First-principles data

Task: estimate the MACE-MPA-0 (machine-learned potential) result for C49 hafnium digermanide.
Answer: volume per atom 17.8 Å^3/atom
When HfGe2 (Cmcm) is measured, the volume is 18.03 Å³/atom (diffraction).

Q: What does PET-OMat-S (machine-learned potential) give for orthorhombic RuNi2Si6 (Immm, no. 71)?
A: The compression modulus is 159 GPa.